Th2N2Te [I4/mmm] by r2SCAN meta-GGA => average volume per atom 22.2 Å³/atom [lab value: volume 21.81 Å³/atom (diffraction)]
V2CrRbO7 [P21/c, No. 14] by r2SCAN+U => average volume per atom 15.4 Å³/atom
Ga4Ba3O9 [P-1, No. 2] by PBE0 => average volume per atom 16.8 Å³/atom
SnMn2CaO6 [P21, No. 4] by r2SCAN+U => average volume per atom 11.0 Å³/atom
Hg2TeO5 [Pna21, No. 33] by r2SCAN meta-GGA => average volume per atom 13.7 Å³/atom [lab value: volume 13.42 Å³/atom (diffraction)]
MoW [Cmmm, No. 65] by r2SCAN meta-GGA => average volume per atom 15.8 Å³/atom
kesterite SnZnAg2Te4 by r2SCAN meta-GGA => average volume per atom 32.2 Å³/atom
Mg2ZnS3 [Cc] by r2SCAN+rVV10 => average volume per atom 21.4 Å³/atom
AlInO2 [R-3m, No. 166] by HSE06 hybrid DFT => average volume per atom 11.7 Å³/atom
In2BaSb4 [Pnma, No. 62] by HSE06 hybrid DFT => average volume per atom 33.0 Å³/atom
Fe5GeB2 [I4/mcm, No. 140] by r2SCAN+rVV10 => average volume per atom 10.2 Å³/atom
TiLi2GeO5 [P4/nmm, No. 129] by r2SCAN meta-GGA => average volume per atom 10.7 Å³/atom
SiTeS [Ima2, No. 46] by HSE06+D3 => average volume per atom 28.2 Å³/atom
Sb2O8STe [P-1, No. 2] by r2SCAN meta-GGA => average volume per atom 15.4 Å³/atom
PtMg2Si2 [C2/m, No. 12] by r2SCAN meta-GGA => average volume per atom 17.0 Å³/atom
cuprokalininite (copper thiochromite) by r2SCAN meta-GGA => average volume per atom 17.0 Å³/atom [lab value: volume 16.91 Å³/atom (diffraction)]